Na4MoO5 (P-1): calculated and measured properties

Volume: lab: 12.72 Å³/atom (diffraction) | calculated: DFT (r2SCAN) 12.44 Å³/atom